DFT results

We ran rev-vdW-DF2 on IPSn2 (Pmc21) (-1.5% biaxial strain in the (100) plane) and found that its calculated VBM–CBM gap is 0.00 eV.
We ran PBEsol+D3 on InGaAlSb3 (P3m1) and found that its calculated VBM–CBM gap is 0.00 eV.
We ran WC on Cd3Mg3SeTe5 (P3m1) (+4.5% shear strain between [11-20] and [1-100]) and found that its calculated VBM–CBM gap is 0.95 eV.
When O6RuSr2Ti (P4/mmm) (at 1.5 GPa) is calculated with hybrid DFT (HSE06), the calculated VBM–CBM gap is 0.00 eV.
When InKO7P2 (C2) is calculated with DFT (PBEsol), the calculated VBM–CBM gap is 3.96 eV.
When SeZn (P4/nmm) (+1.5% biaxial strain in the (001) plane) is calculated with HSE06+D3(BJ), the calculated VBM–CBM gap is 2.37 eV. Experimentally, unstrained SeZn (F-43m) has a band gap of 2.6 eV (300 K).
We ran TPSS on Janus SSeSn and found that its calculated VBM–CBM gap is 0.80 eV. As measured, SSeSn (alloy, P-3m1) has a band gap of 1.59 eV (nanostructure, diffuse reflectance).
When CoNiSi4 (P4/mmm) (+2% biaxial strain in the (001) plane, other dimensions held) is calculated with DFT (PBEsol), the calculated VBM–CBM gap is 0.00 eV.
We ran DFT (PBEsol) on In2S3 (R-3c) and found that its calculated VBM–CBM gap is 0.48 eV. In experiments on In2S3 (I41/amd), the band gap is 2.1 eV.
When CaO6SrZr2 (P4/mmm) is calculated with HSE06@PBE, the calculated VBM–CBM gap is 5.23 eV.
When GaInP2 (P3m1) is calculated with DFT (PBEsol), the calculated VBM–CBM gap is 0.57 eV. Experimentally, GaInP2 (phase not stated) has a band gap of 1.86 eV (lattice-matched to GaAs; varies with ordering).
We ran HSE06@PBE on CaO3Sn (R3m) (at 4 GPa) and found that its calculated VBM–CBM gap is 3.96 eV. As measured, CaO3Sn (orthorhombic perovskite) at ambient pressure has a band gap of 4.4 eV.
We ran GW (G0W0 from PBE) on AlGaSb2 (P3m1) and found that its calculated VBM–CBM gap is 0.79 eV.
We ran hybrid DFT (HSE06) on Ga2PSb (P-4m2) and found that its calculated VBM–CBM gap is 0.88 eV.
We ran DFT (PBE) on Nb2Ni2GeSi3 (Pm) and found that its calculated VBM–CBM gap is 0.00 eV.
We ran DFT (PBE) on Al2CoIr (P4/mmm) (+2.4% uniaxial strain along [001]) and found that its calculated VBM–CBM gap is 0.00 eV.
We ran LAK on Cd2MgS3 (P63mc) (+1% biaxial strain in the (10-10) plane) and found that its calculated VBM–CBM gap is 2.39 eV.
We ran vdW-DF on BiIn2P (R3m) (-2.4% uniaxial strain along [11-20]) and found that its calculated VBM–CBM gap is 0.00 eV.
When AlInO3 (R3c) (-1% biaxial strain in the (0001) plane) is calculated with HSE06@PBE, the calculated VBM–CBM gap is 3.90 eV.
When Se2W (P63/mmc) (on the lattice of WS2) is calculated with hybrid DFT (HSE06), the calculated VBM–CBM gap is 1.05 eV. Measurements on unstrained Se2W (2H, P63/mmc) find a band gap of 1.2 eV.
We ran HSE06@PBE on HfSe4Zr (P21/m) (-3% uniaxial strain along [100]) and found that its calculated VBM–CBM gap is 1.52 eV.
We ran HSE06@PBE on GaAlAs2 (Cm) (+1.5% uniaxial strain along [100]) and found that its calculated VBM–CBM gap is 1.72 eV.
When AsB (P63/mmc) (+1.5% uniaxial strain along [11-20]) is calculated with B3PW91, the calculated VBM–CBM gap is 0.00 eV. In the lab, unstrained AsB (zincblende, F-43m) shows a band gap of 1.82 eV.
We ran DFT (PBE) on CaCu5-type LaNi5 (-1.6% biaxial strain in the (0001) plane) and found that its calculated VBM–CBM gap is 0.00 eV. Experiment gives unstrained LaNi5 (P6/mmm) a band gap of 0 eV (a metal, no gap).
When Al3NiRu3 (Cm) is calculated with DFT (PBEsol), the calculated VBM–CBM gap is 0.00 eV.
When AsMg2O5 (Pnnm) (-2% uniaxial strain along [010]) is calculated with DFT (PBEsol), the calculated VBM–CBM gap is 0.00 eV.
We ran DFT (PBEsol) on In3AlN4 (Pm) (-2% uniaxial strain along [100]) and found that its calculated VBM–CBM gap is 0.45 eV.
We ran DFT (PBE) on CoMnO6Sn2 (R3) (-3.6% biaxial strain in the (0001) plane) and found that its calculated VBM–CBM gap is 0.00 eV.
When MgZn2O3 (Imm2) is calculated with vdW-DF-cx, the calculated VBM–CBM gap is 1.57 eV. Experiment gives MgZn2O3 (alloy, P63mc) a band gap of 3.99 eV (film, optical transmission).
We ran HSE06@PBE on As8GeSi3Zn4 (P-4) and found that its calculated VBM–CBM gap is 1.49 eV.
When Cl3CsTl (Fm-3m) (-3% biaxial strain in the (001) plane, other dimensions held) is calculated with PBE0@PBE, the calculated VBM–CBM gap is 1.88 eV. When unstrained Cl3CsTl (perovskite) is measured, the optical gap is 2.5 eV (approximate value).
We ran DFT (PBEsol) on KO4SrV (Pnma) and found that its calculated VBM–CBM gap is 3.76 eV.